DFT results

Zr2Mn3Al (space group R-3m) (at 5 GPa) was studied in optB88-vdW, where its DOS near E_F (about ±0.2 eV) equals 1.057 states/eV per atom.

Within MS1, PdCd (space group Pm-3m) is found to have a V/N of 16.9 Å^3/atom. Measurements on PdCd (P4/mmm) find a volume of 16.64 Å³/atom (diffraction).

ZnTe (zinc telluride) (space group P4_2/mnm) (+4.5% shear strain between [110] and [001]) was studied in PET-OMat-S (machine-learned potential), where its energy relative to the unstrained structure equals 3.553 meV atom⁻¹ and its stress in shear equals 0.807 GPa.

Li6PO5I (space group F-43m) was studied in r2SCAN meta-GGA, where its m_e* equals 0.52 m_e.

Within rVV10, InAl3STe5 (space group Cm) is found to have a min. optical phonon freq. at Γ (imag. as negative) of 27.13 cm^-1.

Within DFT (PBEsol), Ga2S2Te (space group I4_1md) (+1% uniaxial strain along [100], other dimensions held) is found to have an energy relative to the unstrained structure of 0.328 meV atom⁻¹ and a σ_uniaxial (tensile > 0) of 0.578 GPa.

Within OFR2, Sc5SnS4 (scandium tin sulfide) (space group I4/m) (on the lattice of Sc5SnSe4) is found to have a theoretical band gap E_g of 0.00 eV.

Within GFN1-xTB (tight binding), Ti4SiC2N3 (space group R3m) is found to have a V/N of 8.8 Å^3/atom.